Calculated properties

| formula | space group | case | measured | theory | remark | result |
|---|---|---|---|---|---|---|
| tungsten(IV) telluride | - | two-dimensional (2D) nanosheet, strained +1.6% along both in-plane axes | - | WC | - | calculated smallest direct gap 1.035 eV |
| titanium(IV) oxide-II | Pbcn | - | TiO2 (Pbcn): optical gap 3.18 eV (nanostructure, roughly, taken as an indirect gap, at an unstated temperature, by EELS and diffuse reflectance, on a nanocrystalline powder) | LDA | - | calculated band gap 2.5 eV |
| HfZrSnS6 | P3m1 | at 8 GPa | - | PBEsol | - | density of states within about 0.2 eV of the Fermi level 0.450 states/eV per atom |
| orthorhombic InBAlAs3 | Imm2 | - | - | PBEsol | - | volume 21 Å³/atom |
| monoclinic ordered Ge0.9375Si0.0625 | Pm | - | - | RPBE | doubtful: the gap is so narrow that the bands may be crossed or inverted | calculated smallest direct gap 0.076 eV |
| tetragonal Pb3SnSeTe3 | P4/mmm | - | - | LDA | - | lowest optical phonon at the zone centre (negative if imaginary) -38.81 cm⁻¹ |
| orthorhombic Sn3Hf3N8 | Imm2 | keeping the Sn3Ge3N8 lattice | - | HSE06@PBE | - | calculated smallest direct gap 3.126 eV |
| 1T-hafnium(IV) sulfide | - | shear strain of +3.38% between the [1-100] and [0001] directions | unstrained HfS2 (1T, P-3m1): highest zone-centre phonon 337.4 cm⁻¹ (single crystal, 300 K, Raman scattering) | PBE+D3(BJ) | without LO-TO splitting | highest zone-center phonon frequency 334 cm-1 |
| trigonal ordered Ge0.25Si0.75 | P3m1 | - | - | PBE | - | volume 21 Å³/atom |
| trigonal MgZn2O3 | P3m1 | (0001) biaxial strain, ε = +1.5% | - | vdW-DF-cx | - | energy relative to the unstrained cell 3.567 meV/atom; mean in-plane stress, positive in tension 3.216 GPa |
| tetragonal ScTaFe3Pt3 | P-4m2 | - | - | PET-OMat-S (machine-learned potential) | without LO-TO splitting | highest zone-center phonon frequency 246 cm-1 |
| hexagonal Ta6TiSiC4 | P-6m2 | - | - | MACE-MPA-0 (machine-learned potential) | - | formation energy -0.5 eV/atom |